First-principles data

1. SnPb2Au (I-42m, No. 121): r²SCAN+rVV10 average volume per atom 25.9 Å³ per atom
2. Ta6O (C2/m): r2SCAN E_f -0.62 eV atom⁻¹
3. KSr2TaO5 (I4/mcm): r2SCAN E_f -2.84 eV atom⁻¹
4. CuAlBr4 (cuprous aluminum tetrabromide) (P-42c, No. 112): r²SCAN+rVV10 computed bandgap energy 2.71 eV [experimental value: optical gap 4.39 eV (powder, diffuse reflectance onset)]
5. NbSn (P213): r2SCAN theoretical density 8.70 g/cm^3, E_compound − E_competing phases 57 meV/atom, cohesive energy per atom 4.96 eV atom⁻¹, D(E_F) 0.41 per eV per atom
6. AlGeTe (R-3m): HSE06 computed minimum vertical gap between the valence and conduction bands 1.26 eV
7. MgAg2GeS4 (I-42m, No. 121): r2SCAN net magnetic moment μ 0.00 μB per atom
8. MoCaN2 (P63/mmc, No. 194): r2SCAN theoretical density 6.07 g/cm^3, cohesive energy per atom 5.41 eV atom⁻¹
9. WIn6O12 (R-3, No. 148): HSEsol average volume per atom 12.0 Å³ per atom [experimental value: volume 12.19 Å³/atom (diffraction)]
10. tellurantimony (diantimony tritelluride): r2SCAN e-ph coupling parameter for 0.1 doped holes per atom using the r²SCAN functional 0.47, Allen–Dynes log-average phonon frequency (0.1 holes/atom, r2SCAN) 7.1 meV, anisotropic T_c at a doping of 0.1 holes per atom (r2SCAN) 0.7 K, r2SCAN-calculated critical temperature for superconductivity at a hole doping level of 0.1 per atom 0.6 K [experimental value: Sb2Te3 (monoclinic C2/m, metastable (quenched from high pressure)): superconducting temperature 1.75 K (polycrystal, fully superconducting below this, ambient pressure)]
11. Bi3Sc4Se (Cmmm, No. 65), compare: mixture: PBEsol V_0 (PBEsol) 24.55 Å³ per atom, energy of formation ΔE_f (GGA-PBEsol) -0.943 eV atom⁻¹
12. ordered AlSb0.5As0.5 (I-42d, No. 122), temperature: 300: HSE06+D3 phonon thermal conductivity in the direction of highest conductivity at 300 K from HSE06 Boltzmann transport calculations 44.11 W/m·K, Tr(κ_L)/3 of the isotope-pure crystal at 300 K from the phonon Boltzmann equation with HSE06 43.50 W/m·K, proportion of heat-carrying phonon scattering due to 4-phonon interactions at 300 K (Peierls-Boltzmann equation, HSE06 hybrid functional) 14.7 %, HSE06 BTE mean free path Λ_50 at 50% thermal conductivity accumulation at 300 K 500.3 nm, lattice thermal conductivity κ_a at 300 K (Boltzmann transport, HSE06 hybrid functional) 44.11 W/m·K, bb component of the lattice thermal conductivity tensor at 300 K (BTE with HSE06 force constants) 44.11 W/m·K